DFT results

DFT (r2SCAN) predicts that TiCu₂ in P6₃/mmc has a cell parameter a of 4.850 angstrom, a lattice parameter c of 7.914 angstrom, a volumetric mass density of 7.208 g/cm3, a ⟨dNN⟩ of 2.539 angstrom and a shortest interatomic distance of 2.391 angstrom.
DFT (r2SCAN) predicts that a Lu-for-Pt substitution (Lu_Pt) in fluorite-type PtSn₂ (1 in 8) has a cell parameter a of 6.559 angstrom, an average bond length at the dopant site (8 nearest neighbors) of 2.962 angstrom and a relative change in mean atomic volume of 3.654 %.
DFT (r2SCAN) predicts that La₈SnSb₃Te₄ in R3̄m has a cell parameter a of 9.253 angstrom and a lattice parameter c of 22.66 angstrom.
DFT-PBEsol predicts that wolframite indium niobate has a cell parameter a of 4.850 angstrom, a unit-cell parameter b of 5.796 angstrom and a lattice parameter c of 5.143 angstrom. Experimentally, InNbO4 (P2/c) has a = 4.843, b = 5.771, c = 5.149 Å (powder X-ray diffraction at ambient conditions, on the paper's own axes).
DFT (r2SCAN) gives Y substituting for In in L12 Pt3In in Pm-3m (25% Y) a cell parameter a of 4.040 angstrom, an average bond length at the dopant site (12 nearest neighbors) of 2.880 angstrom and a relative change in mean atomic volume of 1.615 %.
DFT (r2SCAN) predicts that a Ga-for-Si substitution (Ga_Si) in Ir₂Si in Pnma (1 in 8) has a cell parameter a of 5.285 angstrom, a unit-cell parameter b of 3.996 angstrom, a lattice parameter c of 7.680 angstrom, an average bond length at the dopant site (7 nearest neighbors) of 2.536 angstrom and a relative change in mean atomic volume of 0.519 %.
DFT (r2SCAN) gives niobium monoboride in I4₁/amd a cell parameter a of 3.227 angstrom, a lattice parameter c of 17.54 angstrom, a volumetric mass density of 7.542 g/cm3, a ⟨dNN⟩ of 2.161 angstrom and an average distance from Nb to its 7 nearest neighbors of 2.435 angstrom. Measurements on NbB (δ, orthorhombic, Cmcm) find a density of 7.57 g/cm³ (theoretical density from lattice).
DFT (r2SCAN) predicts that YAgOSe in R-3m has a cell parameter a of 3.981 angstrom and a lattice parameter c of 32.60 angstrom.